First-principles data

nickel carbodiimide [R-3m], under biaxial strain of -1.5% in the (0001) plane by PBEsol+DMFT -> computed bandgap 2.86 eV
Bi1 Ca2 Rb2 Sb1 [P4mm], +1.5% axial strain in the [100] direction by DFT-LDA -> computed bandgap 1.34 eV
Co2Al2SiGe [Imma] by r2SCAN meta-GGA -> computed bandgap 0.00 eV
diphosphorus triselenide [P-3m1], at the lattice parameters of As2Se3 by HSE12s -> computed bandgap 0.40 eV
Bi2 In4 P1 Sb1 [I-4] by AM05 -> computed bandgap 0.00 eV
Co2 Ni1 Ti1 [Cmmm] by DFT (PBEsol) -> computed bandgap 0.00 eV
carbon [Fd-3m] by HSE06 hybrid DFT -> computed bandgap 5.36 eV [observed: band gap = 5.45 eV (diamond)]
As4 Sn1 Tl2 Zn1 [I-42m] by r2SCAN50 (remark: doubtful: the run may have ended in a false, metastable or unconverged electronic or spin state) -> computed bandgap 0.55 eV
Al1 In2 N5 Sc2 [C2/m] by HISS -> computed bandgap 3.28 eV
Ca1 Rh2 Sn2 [Fmmm] by r2SCAN meta-GGA -> computed bandgap 0.00 eV
Au1 C2 Nb4 Zn1 [P-6m2] by HSE06 hybrid DFT -> computed bandgap 0.00 eV
tin monoselenide [P3m1], under biaxial strain of +1.2% in the (0001) plane by rVV10 (remark: doubtful: it relaxed to a cell whose proportions differ from the given one's by over 8%) -> computed bandgap 0.00 eV [observed: unstrained SnSe (orthorhombic distorted rocksalt): band gap = 0.9 eV]
ordered Rb0.5K2.5P [P3m1] by r2SCAN+rVV10 -> computed bandgap 0.50 eV
tetragonal barium tungstate, under biaxial strain of -1% in the (001) plane by LMBJ -> computed bandgap 5.84 eV
Mo2 Nb1 V1 [F-43m] by HSE06 hybrid DFT -> computed bandgap 0.00 eV
Al1 Ba1 Ga1 [P4/nmm] by HISS -> computed bandgap 0.00 eV
rhombohedral lanthanum ferrite, under biaxial strain of +1.2% in the (0001) plane by r2SCAN meta-GGA -> computed bandgap 0.00 eV
ZnV2O6 [Amm2] by HSE06 hybrid DFT -> computed bandgap 3.29 eV [observed: ZnV2O6 (C2/m): band gap = 2.09 eV (powder, diffuse reflectance)]
wurtzite magnesium selenide, under biaxial strain of +1% in the (0001) plane by GW (G₀W₀@r2SCAN) -> computed bandgap 4.36 eV [observed: unstrained MgSe (zinc blende, F-43m): band gap = 4.05 eV (300 K)]
Ba2 O5 Rb1 Ta1 [Immm] by HSE06 hybrid DFT -> computed bandgap 4.80 eV
Ag3 Sc2 [I4/mmm], at 5 gigapascals by r2SCAN meta-GGA -> computed bandgap 0.00 eV
O4 Pb2 Ti1 Zr3 [Amm2] by HSE06 hybrid DFT -> computed bandgap 0.00 eV
SrCd2F6 [P-31m] by B3LYP+SOC -> computed bandgap 6.33 eV
B3 N6 Na1 Sr4 [Im-3m] by SG4 -> computed bandgap 1.91 eV
Br2 Cs3 N6 Rb1 [P4], at the lattice parameters of Cs3RbN6I2 by HSE06 hybrid DFT -> computed bandgap 4.96 eV
GeSi3O8 [P2/m] by BLYP -> computed bandgap 2.76 eV
Al1 In3 P2 Sb2 [P3m1], at the lattice parameters of Ga3AlP2Sb2 by DFT (PBEsol) -> computed bandgap 0.00 eV
Al1 In2 N4 Sc1 [Amm2], at 5 gigapascals by DFT-LDA -> computed bandgap 1.49 eV
ordered Sc0.75In0.25N [P-43m] by SCAN+rVV10 -> computed bandgap 2.64 eV
Au1 F1 Rb2 [R-3m] by DFT-LDA -> computed bandgap 1.66 eV
Ag2 In1 La1 [Fm-3m] by HSE06 hybrid DFT -> computed bandgap 0.00 eV
Mg3BN3 [P63/mmc], +1.5% biaxial strain in the (0001) plane by HSE06 hybrid DFT -> computed bandgap 2.41 eV